First-principles data

As measured, unstrained V2O3 (R-3c) has a density of 4.843 g/cm³ (295.2 K). As measured, unstrained V2O3 (corundum, R-3c) has a = 4.952, c = 14.003 Å (single crystal, metallic phase). PBEsol gives corundum vanadium(III) oxide (-1% equibiaxial strain in (11-20)) a cell parameter a of 4.751 Å, a unit-cell parameter c of 14.09 Å, a ρ_calc of 5.369 g/cm^3, an average nearest-neighbor distance of 1.936 Å, a shortest bond length from O to its first coordination sphere of 1.935 Å and a first-shell O bond distance (max.) of 2.010 Å.

PBEsol gives Hf3Zn2Ga (P4/mmm) a bulk resistivity at room temperature of 32.2 μΩ cm.

r2SCAN predicts that Cu2HgPbS2Te2 (Fmm2) has a N(E) within ~0.2 eV of E_F of 0.354 states/eV per atom.

PET-OMAD-S (machine-learned potential) predicts that LaAgMgIn4 (P4/mmm) has a ΔH_f of -0.29 eV/atom.

PBEsol predicts that Ag2HgSiSe2Te2 (Fmm2) has a ΔH_f of -0.14 eV/atom.

r2SCAN predicts that BiGa2Al3As6 (P3m1) has a ΔH_f of -0.38 eV/atom.

PET-OMat-S (machine-learned potential) gives MgPd5Te (P4/mmm) a volume per atom of 17.4 Å3/atom.

LDA predicts that Zn2SnSiN4 (I-4) (remark: without LO-TO splitting) has an ω_max(Γ) of 791 cm-1.

PBEsol gives Al4AsSb3 (P3m1) a VRH shear modulus G of 29.75 GPa, an aggregate Young's modulus Y (VRH) of 75.97 GPa, an elastic stiffness c11 of 99.76 GPa, an elastic stiffness c12 of 38.54 GPa and an elastic stiffness c13 of 29.13 GPa.

MACE-MPA-0 (machine-learned potential) gives Cu2GeS2Te (Cm) a maximum phonon frequency at Γ (simulation cell) of 298.6 cm-1.

r2SCAN gives Pb2VO4 (I4/mmm) a lowest zone-center optical phonon frequency (negative if imaginary) of -70.88 cm-1.

optB88-vdW+U+SOC gives Gd3AlC (Pm-3m) (-3.6% biaxial strain in the (001) plane) a N(E) within ~0.2 eV of E_F of 0.502 states/eV per atom, a largest single-site spin moment (m_max) of 6.864 Bohr magnetons and a highest atom-resolved orbital moment m_L in absolute value of 0.006 Bohr magnetons.

HSE06 gives Ni7Cu (Fm-3m) a calculated band-gap energy of 0.00 eV.

HSE06 predicts that HfAu (P4/nmm) has a calculated band-gap energy of 0.00 eV.

PBEsol gives GdTeCl (P4/nmm) a ρ_calc of 7.113 g/cm^3, an average nearest-neighbor distance of 2.971 Å, a cell parameter a of 4.328 Å, a unit-cell parameter c of 7.985 Å and a mean Gd-site bond distance (CN = 9) of 3.065 Å.

PET-OMAD-S (machine-learned potential) predicts that HgZn5S3Te3 (P3m1) has an elastic stiffness c44 of 18.90 GPa, a ν_H of 0.321, a longitudinal acoustic velocity (polycrystalline average) of 3.844 km/s, an aggregate shear-wave velocity V_S of 1.975 km/s and an elastic-constant Debye temperature T_D of 227.1 K.

Measurements on V2O5 (Pmmn) find a volume of 12.80 Å³/atom (292 K, diffraction). optB86b-vdW predicts that vanadium(V) oxide (P-1) has a volume per atom of 12.9 Å3/atom.

r2SCAN gives Be5STe4 (R3m) (+2% biaxial strain in the (10-10) plane) a volume per atom of 21.6 Å3/atom.

mBEEF predicts that Al2In (Pmmn) (constrained to the Mg2In lattice) has a N(E) within ~0.2 eV of E_F of 0.485 states/eV per atom.

PET-MAD-S 1.6 (machine-learned potential) gives ScTiMo4 (F-43m) a volume per atom of 17.4 Å3/atom.

HISS gives Nb5Fe (P4/mmm) a calculated band-gap energy of 0.00 eV.

PBEsol gives Ti3Rh2Pd (P4/mmm) a N(E) within ~0.2 eV of E_F of 1.299 states/eV per atom, a DOS spin polarization near E_F of 1.91 %, a VRH shear modulus G of 48.76 GPa, an aggregate Young's modulus Y (VRH) of 135.0 GPa, an elastic stiffness c11 of 250.7 GPa and an elastic stiffness c12 of 141.8 GPa.

HSE06 predicts that Cd8SeTe7 (P-4m2) has a calculated min. direct gap of 1.449 eV.

r2SCAN gives TiIr (Cmcm) (constrained to the VIr lattice) a bulk resistivity at room temperature of 20.0 μΩ cm.

DD-r2SCANH gives Ba2LuAgO4 (P4/mmm) a calculated min. direct gap of 3.960 eV.

WC gives HfZr3Pd2 (P4mm) (under 4 GPa pressure) a volume per atom of 18.8 Å3/atom.

r2SCAN gives C5Sb4 (R3c) (remark: doubtful: the gap is so narrow that the bands may be crossed or inverted) a calculated min. direct gap of 0.357 eV.

In experiments on unstrained MgSiO3 (enstatite, Pbca), the thermal conductivity is 4.34 W/(m K) (293 K). PBEsol gives post-perovskite magnesium metasilicate (uniaxially strained by +1% along [010]) a lowest zone-center optical phonon frequency (negative if imaginary) of 200.6 cm-1, an orientation-averaged phonon thermal conductivity at 300 K of 15.56 W/(m K) and a direction-averaged lattice contribution to the thermal conductivity at 300 K with every element isotopically pure of 15.80 W/(m K).

PBEsol predicts that Cs3Cl2Br (P-3m1) has a ΔH_f of -1.99 eV/atom.

MACE-MPA-0 (machine-learned potential) predicts that CsMgZn3As3 (Pmm2) has a lowest zone-center optical phonon frequency (negative if imaginary) of 40.38 cm-1.

r2SCAN predicts that Mo2IrNi (P4/mmm) has a ΔH_f of -0.15 eV/atom.

r2SCAN gives BaMgIn3 (I-4m2) (-1% biaxial strain in the (001) plane) an out-of-plane strain normal to (001) of 0.615 %.